compound; space group; case; theory; remark; result; experiment
MoSi2; P4/mmm; on the lattice of MoAl2; MS-B86bl; -; density of states within about 0.2 eV of the Fermi level 0.592 states/eV per atom; -
cubic Ba4PoTe3; Pm-3m, #221; -; r2SCAN+D3(BJ); -; static dielectric constant 11.4; -
monoclinic PdAu4Sn; C2/m, #12; +1.5% equibiaxial strain in (010); optB86b-vdW; -; density of states within about 0.2 eV of the Fermi level 0.356 states/eV per atom; -
monoclinic BaCa3Zn4Ge4; C2/m, #12; -0.8% [001] uniaxial strain; HSE06; -; volume 23.5 Å³ per atom; -
orthorhombic In4P3Sb; Amm2, #38; -0.75% equibiaxial strain in (100); TPSSh; -; calculated band gap 0.35 eV; -
BaTiS3; R-3c; -; MS1; doubtful; hole mass (harmonic mean over directions) 1.203 m_e; -
orthorhombic Cd4SnS3Se2; Imm2, #44; -; MVS; -; calculated band gap 0.00 eV; -
monoclinic Sc6Ni2RuIr3; C2/m, #12; -; r2SCAN+rVV10; -; formation energy -0.85 eV per atom; -
monoclinic B3AlN3As; Pm, #6; -; r2SCAN-L; -; volume 10.1 Å³ per atom; -
Fe7Ni; Im-3m; -; r2SCAN; -; "density of states within about 0.2 eV of the Fermi level 0.398 states/eV per atom; spin polarisation near the Fermi level -30.52 %; largest spin moment on one atom 2.869 μB"; -
CaSn2S3; I4/mmm; -; MS2; -; volume 24.0 Å³ per atom; -
monoclinic disilver carbonate; P21/m, #11; +2.25% [001]/[010] shear strain; vdW-DF; -; calculated smallest direct gap 1.258 eV; -
Zn2Sn2Bi3As; C2; -; optB88-vdW; -; calculated band gap 0.00 eV; -
hexagonal Sc6PtAl2; P-62m, #189; -; PET-OMAD-S (machine-learned potential); -; "shear modulus (Hill average) 35.48 GPa; Young's modulus (Hill average) 90.57 GPa; elastic constant C11 118.3 GPa; elastic constant C12 45.00 GPa; elastic constant C13 51.14 GPa; elastic constant C33 82.93 GPa"; -
trigonal Ga2NAs; P3m1, #156; +1.5% equibiaxial strain in (11-20); LDA; -; volume 16.7 Å³ per atom; -
tetragonal Sc3CoIn2; P4/mmm, #123; +1.2% equibiaxial strain in (110); r2SCAN; without LO-TO splitting; highest zone-center phonon frequency 261 cm⁻¹; -
tetragonal MgY3GaSi; I4/mmm, #139; -; MS-B86bl; -; formation energy -0.40 eV per atom; -
rhombohedral Ba2InBiO6; R-3, #148; -; HSE06; -; formation energy -1.92 eV per atom; -
trigonal Nb3MoS5Se3; P3m1, #156; -; rVV10; -; volume 20.8 Å³ per atom; -
monoclinic Si2SnGe; Cc, #9; -2% [001] uniaxial strain; HSE06; -; lowest optical phonon at the zone centre (negative if imaginary) 78.26 cm⁻¹; -
Mg3Pt6CoNi2; C2/m; -; HSE06; -; "density of states within about 0.4 eV of the Fermi level 0.258 states/eV per atom; spin polarisation near the Fermi level -16.49 %; largest spin moment on one atom 2.605 μB"; -
Pb4GeSn3; Cm; -; r2SCAN; -; lowest optical phonon at the zone centre (negative if imaginary) 14.17 cm⁻¹; -
HfSiO4; I41/amd; +1.5% uniaxial strain along [001]; HSE06; -; volume 10.9 Å³ per atom; unstrained HfSiO4 (I41/amd): volume 10.73 Å³/atom (diffraction)
trigonal TaWSi2C4; P3m1, #156; -; r2SCAN; -; formation energy 0.05 eV per atom; -